rhombohedral YRb3Cl6 in #167 / HSE06 hybrid DFT / magnetization M 0.00 μB/atom
PBr4 in R-3m / r2SCAN+D4 / magnetization M 0.00 μB/atom
xenotime-type scandium phosphate / PBEsol, Reuss's bound at 300 K / Reuss lower bound on the bulk modulus at T = 300 K from GGA-PBEsol 150 GPa
monoclinic TiICl2 in #12 / r2SCAN+U+rVV10 / calculated direct band gap 1.68 eV
AgCd2GaS4 in Pmn21 / r2SCAN meta-GGA / magnetization M 0.00 μB/atom
MnTe in F-43m / r2SCAN meta-GGA / magnetization M 0.00 μB/atom
LuAl2B6 in Pmma / DFT (PBE) / volume per atom 9.4 Å3/atom
AuIn2 in Cmce / r2SCAN meta-GGA / formation energy from the elements -0.27 eV atom⁻¹; vs experiment: AuIn2 (Fm-3m): formation enthalpy = -18 kcal/mol, or -0.26 eV/atom (298.15 K)
RbK5Na4Lu14O26 in Pm / r2SCANh / calculated band-gap energy 5.05 eV
cubic Pd3FeH4 in #221 / r2SCAN meta-GGA / calculated band-gap energy 0.00 eV
In2AlI7 in P1 / r2SCAN+rVV10 / magnetization M 0.00 μB/atom
tetragonal CdZr3 in #139 / r2SCAN meta-GGA / mass per unit volume 7.24 g/cc / crystal binding energy relative to isolated atoms 4.61 eV atom⁻¹ / total DOS at the Fermi energy 0.63 per eV per atom
hexagonal BeEuSi2N4 in #190 / r2SCAN meta-GGA / mass per unit volume 4.74 g/cc / formation energy with respect to competing phases -43 meV per atom / crystal binding energy relative to isolated atoms 5.74 eV atom⁻¹
tetragonal VCs2Br6 in #139, double counting: following, kelvin: 600 / PBEsol+DMFT at 600 K, paramagnetic / max. long-lived local moment mz (DMFT, PM phase) 1.1 Bohr magnetons
chalcopyrite silver aluminum sulfide in #122 / r2SCAN meta-GGA / calculated direct band gap 2.53 eV; vs experiment: band gap = 3.13 eV (chalcopyrite)
hexagonal Gd4KO2N3 in #194 / r2SCAN meta-GGA / volume per atom 15.9 Å3/atom
Cs3I2Cl3 in P4/mmm / HSE06 hybrid DFT / calculated band-gap energy 3.14 eV
orthorhombic PdMn2 in #62 / r2SCAN meta-GGA / volume per atom 14.8 Å3/atom
orthorhombic trititanium pentoxide (Ti3O5) in #36 / r2SCAN+U / mass per unit volume 3.92 g/cc / formation energy with respect to competing phases -11 meV per atom; vs experiment: Ti3O5 (monoclinic, C2/m): density = 4.24 g/cm³ (X-ray density)
HgTiO3 in R-3c / r2SCAN meta-GGA / magnetization M 0.00 μB/atom
antiperovskite Sr3GeO in #62 / DFT (PBE) / volume per atom 26.3 Å3/atom; vs experiment: volume = 25.73 Å³/atom (diffraction)
monoclinic MgMnH2F6 in #14 / r2SCAN+U / formation energy from the elements -2.65 eV atom⁻¹
SrSi2 in P63/mmc / r2SCAN meta-GGA / volume per atom 23.1 Å3/atom; vs experiment: SrSi2 (P4132): volume = 23.26 Å³/atom (diffraction)
monoclinic Fe2Na3S4 in #15 / r2SCAN meta-GGA / largest site-resolved magnetic moment 3.38 Bohr magnetons / magnetisation μ0M 0.00 T / ferromagnetic stabilization energy relative to the lowest competing magnetic order -203 meV per magnetic atom